DFT results

When barium aluminum niobate (P4/mmm) is calculated with HSE06, the calculated widest gap near the Fermi level is 1.610 eV and the calculated gap between filled and empty levels is 1.610 eV.
Experimentally, undoped CaTiO3 (Pnma) has a band gap of 3.5 eV (powder). We ran PBEsol+U on Ta substituting for Ti in orthorhombic CaTiO3 (Pnma) (25% Ta) (remark: doubtful) and found that its calculated widest gap near the Fermi level is 2.959 eV.
We ran PBEsol on Bi substituting for W in WP2 (Cmc21) (1 in 12) and found that its substitution energy is 5.3 eV.
We ran r2SCAN on Zr₃Ti₃Ge₂Si (P6̄2m) and found that its volume is 18 Å³/atom.
When Ti2Ir2Au (P4/mbm) is calculated with r2SCAN, the lattice constant a is 7.360 Å and the lattice constant c is 2.934 Å.
When CrCo₄Rh₄ (Cm) is calculated with r2SCAN, the density is 10.17 g/cm³, the mean distance to the nearest neighbour is 2.566 Å, the lattice constant a is 11.21 Å, the lattice constant b is 3.624 Å, the lattice constant c is 7.893 Å and the β of the conventional cell is 134.6 °.
When a (0001)-oriented surface of Ir₂Pt (P3̄m1) (t_film = 6.7 Å) is calculated with HSE06, the work function is 5.5 eV.
We ran HSE06 on BaNiGa2 (Cmcm) and found that its density of states within about 0.4 eV of the Fermi level is 0.432 states/eV per atom.
When a (100)-oriented surface of FePt₂Ni (I4̄m2) (t_film = 3.7 Å) is calculated with r²SCAN+rVV10, the density of states within about 0.2 eV of the Fermi level is 0.875 states/eV per atom and the largest spin moment on one atom is 3.457 μB.
We ran PBEsol+DMFT on BaMo₂O₆ (P3̄1m) and found that its largest lasting moment of a d shell in the paramagnet is 0.604 μB, its largest instantaneous moment of a d shell is 1.659 μB and its mass enhancement of the quasiparticles is 1.719.
We ran PBEsol on a neutral missing silicon atom (VSi) (next to 8 Mo and 2 Si) in Mo₉NiSi₆ (C2) (32-atom supercell) and found that its density of states within about 0.4 eV of the Fermi level is 0.623 states/eV per atom.
We ran r2SCAN on In3GaAl2As2Sb4 (P1) and found that its mean distance from In to its 4 nearest neighbours is 2.755 Å.
When a (100)-oriented surface of Ag₈Sn₃ (C2/m) (t_film = 4.5 Å) is calculated with HSE06, the work function is 4.2 eV.
We ran PBEsol on a (11-20) film of SrCu (about 8 Å thick, with Ag for the outermost Cu) and found that its work function is 3.1 eV.
When a neutral missing phosphorus atom (VP) (site 5 of 7) in Ga₄B₃P₇ (Cm) (42 atoms per supercell, pure elements as reference) is calculated with HSE06 (remark: doubtful: it includes the strain energy of another functional's geometry), the defect formation energy is 3.2 eV.
When a (112̄0)-oriented surface of Zr₄CN₃ (P3̄m1) (t_film = 8.0 Å) is calculated with HSE06, the density of states within about 0.2 eV of the Fermi level is 0.455 states/eV per atom.
When a (010)-oriented surface of cadmium telluride (Pbca) (t_film = 4.6 Å) is calculated with HSE06, the mean distance to the nearest neighbour is 2.763 Å, the distance between the film's outermost nuclei is 2.562 Å and the shortest distance between two atoms is 2.763 Å.
When a (112̄0)-oriented surface of SrPdSb (P6̄m2) (t_film = 9.1 Å) is calculated with PBEsol, the work function is 3.9 eV.
When the (110) surface of Eu2RuH6 (Fm-3m) (5.2 Å film) is calculated with PBEsol, the work function is 2.5 eV.
When Pt₆Zn₂PbSb₃ (Pm) is calculated with r2SCAN, the volume is 20 Å³/atom.
When a neutral missing antimony atom (VSb) in AgSnSb (F4̄3m) (24-atom supercell) is calculated with r2SCAN, the mean outward shift of the defect site's first shell of neighbours is 0.018 Å and the largest shift of a host atom is 0.106 Å.
We ran sX-LDA on a (001)-oriented surface of zirconium tetrafluoride (P2₁/c) (t_film = 11.5 Å) and found that its calculated smallest direct gap is 7.162 eV.
When antimony replacing selenium (SbSe) (site 2 of 4) in ordered In₀.₆₂₅Ga₀.₃₇₅Se₀.₅S₀.₅ (P1) (1 out of 8) is calculated with SevenNet-0 (machine-learned potential) (remark: doubtful: it includes the strain energy of another functional's geometry), the substitution energy is 1.3 eV.
We ran r2SCAN on neutral indium on the hafnium site (InHf) in HfPt₄In (P2₁/m) (24-atom supercell) and found that its mean outward shift of the defect site's first shell of neighbours is 0.025 Å and its largest shift of a host atom is 0.038 Å.
We ran r2SCAN on a neutral missing zirconium atom (VZr) (13-fold site) in Zr₆RhSb₂ (P31m) (27-atom supercell) and found that its mean outward shift of the defect site's first shell of neighbours is -0.011 Å and its largest shift of a host atom is 0.101 Å.
We ran mBEEF on LiMg₂InSe₄ (Ama2) and found that its mean electron mass is 0.22 m_e.
In experiments on undoped Sr2SnO4 (Cmce), the optical gap is 4.6 eV (roughly, at an unstated temperature, by optical absorption). We ran GW (G0W0 from PBEsol) on germanium replacing tin (GeSn) in strontium orthostannate (Pbam) (1 out of 4) and found that its calculated widest gap near the Fermi level is 3.917 eV and its calculated gap between filled and empty levels is 3.917 eV.
We ran mBEEF on Pb substituting for Sn in Sc4Ru2GaSn (R-3m) (1 in 4) (remark: doubtful: it includes the strain energy of another functional's geometry) and found that its substitution energy is 0.6 eV.
We ran r2SCAN on YCoSn (Pnma) and found that its lattice constant a is 7.308 Å, its lattice constant b is 4.532 Å and its lattice constant c is 7.277 Å.
When a (112̄0)-oriented surface of SrPtAs (P6̄m2) (t_film = 10.6 Å) is calculated with r²SCAN+SOC (remark: doubtful: it includes the strain energy of another functional's geometry), the surface energy is 1.0 J/m2.
When sulfur replacing nitrogen (S_N) (next to 3 Ti and 3 V) in ZrTiVN₃ (P3m1) (1 out of 12) is calculated with PBEsol, the substitution energy is 1.4 eV.
We ran HSE06 on cadmium replacing copper (CdCu) in stannite-type Cu₂HgSnSe₄ (1 out of 8) and found that its calculated gap between filled and empty levels is 0.000 eV.